A (11$\bar{2}$0) slab of BaCd$_{2}$P$_{2}$ (P$\bar{3}$m1) (6.7-Å-thick slab) was studied in HSE06@PBE, where its theoretical E$_{gap}$ equals 1.12 eV. Measurements on bulk BaCd2P2 (P-3m1) find a band gap of 1.51 eV (extrapolated with Varshni's formula, for 0 K, by photoluminescence).

A sheet of Hf2ZrSe6 (C2/m) (2 layers) was studied in PBE0@PBE, where its theoretical E$_{gap}$ equals 1.81 eV.

Within DFT-PBE, B1 RbH is found to have a theoretical E$_{gap}$ of 2.89 eV. In the lab, it shows a band gap of 4.91 eV (powder, optical transmission).

A (010) slab of Nb$_{3}$CN$_{2}$ (Immm) (4.4-Å-thick slab) was studied in optB88-vdW, where its theoretical E$_{gap}$ equals 0.00 eV.

The (11-20) surface of WC-type NbN (P-6m2) (4.4 Å film) was studied in RPBE, where its theoretical E$_{gap}$ equals 0.00 eV. Measurements on bulk NbN (δ, cubic, Fm-3m) find a band gap of 0 eV (a metal, no gap).

Within optB88-vdW, a (010) slab of CaLaCu$_{4}$Ge$_{4}$ (C2/m) (8.4-Å-thick slab) is found to have a theoretical E$_{gap}$ of 0.00 eV.

Within GW (G0W0@PBE), Rb$_{2}$SnBr$_{2}$Cl$_{4}$ (I4/mmm) is found to have a theoretical E$_{gap}$ of 4.21 eV.

Ti$_{3}$TaNbRu$_{5}$ (Pm) was studied in AM05+SOC, where its theoretical E$_{gap}$ equals 0.00 eV.